ZrRuSi in Pnma (+1.2% uniaxial strain along [001]) was studied in r²SCAN, where its V/N equals 16 Å3/atom. In experiments on unstrained ZrRuSi (P-62m), the volume is 15.78 Å³/atom (diffraction).

Within DSH, Cs2LiAlH6 in Fm-3m is found to have a theoretical min. direct gap of 4.600 eV and a median optical transition energy E_med of 9.058 eV.

Within GGA-PBEsol, ScNbMnFe in F-43m is found to have a magnetic moment of 0.1 μB/atom.

Ni2CuIn2 in P3m1 (keeping the Ni2AgIn2 lattice) was studied in r²SCAN, where its density of states within about 0.2 eV of the Fermi energy equals 0.594 states/eV per atom.

Within LDA, CoAg3Au2Sn8 in Pm is found to have a density of states within about 0.4 eV of the Fermi energy of 0.458 states/eV per atom.

Within SevenNet-0 (machine-learned potential), HfSiC2 in R3m is found to have a single-crystal elastic constant C44 of 23.39 GPa, a VRH Poisson's ratio of 0.380, a longitudinal sound velocity vl (polycrystalline) of 5.905 km/s, a speed of sound (shear waves, polycrystal) of 2.598 km/s and a Debye temperature derived from elastic moduli of 371.1 K.

Ti5WRu4 in P4/mmm was studied in MACE-MPA-0 (machine-learned potential), where its formation energy per atom equals -0.6 eV atom⁻¹.

Zr4N2O5 in I4cm was studied in HISS, where its theoretical energy band gap equals 4.3 eV.